Calculated properties

Within LAK, tetragonal BaMoO4 is found to have a volume per atom of 17.0 A^3/atom. In the lab, it shows a volume of 16.67 Å³/atom (298 K, diffraction). Mn5Si3-type Y5Si3 was studied in r2SCAN0, where its volume per atom equals 24.7 A^3/atom. AuCl3 in P21/c was studied in r2SCAN meta-GGA, where its volume per atom equals 28.0 A^3/atom. In experiments on AuCl3 (P21/c), the volume is 26.81 Å³/atom (diffraction). CsBi3Se5 in Pnma was studied in DFT (PBEsol), where its volume per atom equals 32.1 A^3/atom. Experimentally, CsBi3Se5 (Pnma) has a volume of 32.86 Å³/atom (293 K, diffraction).